AlCl3 in C2/m, sheet, 3 layers by r²SCAN+D3(BJ) → electron affinity χ 2.18 eV
MoO<sub>3</sub> (molybdenum trioxide) in P6/mmm, no. 191 by DFT (r2SCAN) → average volume per atom 14.9 Å^3/atom [observed: MoO3 (Pnma): volume = 12.69 Å³/atom (diffraction)]
dhcp cobalt(0001), 13.9 Å thin film by DFT (PBEsol) → density of electronic states g(E) within roughly 0.2 eV on either side of the Fermi level 0.871 states/eV per atom, spin polarization near E<sub>F</sub> -63.42 %, highest spin magnetic moment among all atomic sites 1.666 μ_B
Cd1 O7 V2 Zn1 in C2, no. 5 by DFT (PBE) → electron band mass 1.88 m0
CdI2-type magnesium bromide, sulfur atom occupying a bromine lattice site (SBr), (0001)-oriented, in-plane biaxial strain of -0.5%, 1 of 18 sites doped by vdW-DF-cx → total spin magnetic moment of the cell 1 μ_B, highest spin magnetic moment among all atomic sites 0.719 μ_B
Li3TlTe3 in Pm-3m, neutral Tl vacancy, 28-atom cell, from the pure elements by DFT (r2SCAN) → E<sub>form</sub> 1.56 eV
ordered Ge<sub>0.5</sub>Si<sub>0.5</sub>O<sub>2</sub>(1 1 0) in I4<sub>1</sub>md, no. 109, 6.5 Å thin film by DFT (PBE) → ionization potential 8.48 eV
ordered W<sub>0.5</sub>Mo<sub>0.5</sub>Te<sub>2</sub> in Cm, no. 8, atomically thin sheet, 2-layer-thick film by HSE06@PBE → computed band gap E<sub>g</sub> 1.39 eV
C2 Si1 Ta1 in P3m1, no. 156, arsenic atom occupying a carbon lattice site (AsC) (next to 3 Si and 1 Ta), 25% As doping by DFT (PBEsol) → a-axis lattice constant 3.306 angstrom, unit-cell parameter c 5.963 angstrom, average nearest-neighbor distance at the 4-coordinate dopant site 2.366 angstrom, volumetric strain based on volume per atom 15.70 %
AlTaO4 in Pbcn, (010) surface, 16.9 Å film by HSE06@PBE → computed band gap E<sub>g</sub> 5.25 eV
N5 Sc1 V4(1 0 1) in P4/mmm, no. 123, 5.6 Å thin film by DFT (PBEsol) (remark: doubtful: it includes the strain energy of another functional's geometry) → E<sub>surf</sub> 1.57 J m-2
Al5GaNP2As3 in Cm, neutral P-on-As antisite (site 2 of 3), 36-atom cell, from the pure elements by PBE+D3(BJ) (remark: doubtful: it includes the strain energy of another functional's geometry) → E<sub>form</sub> -0.35 eV